Computed values

compound, symmetry, theory, result, measured
cubic LuH2, -, PBEsol, lattice constant a 4.964 Å; density 9.612 g/cm³; mean distance to the nearest neighbour 2.149 Å; mean distance from Lu to its 8 nearest neighbours 2.149 Å, "a = 5.036 Å (face-centred cubic (fluorite type), powder, X-ray diffraction refinement), density 9.22 g/cm³ (fluorite)"
ScGaN2, P3m1, PET-OMat-S (machine-learned potential), mean lattice thermal conductivity at 300 K 43.46 W/(m K); lattice thermal conductivity across the c axis at 300 K 48.17 W/(m K); lattice thermal conductivity along the c axis at 300 K 34.05 W/(m K); mean lattice thermal conductivity at 300 K with a single isotope of each element 44.71 W/(m K), -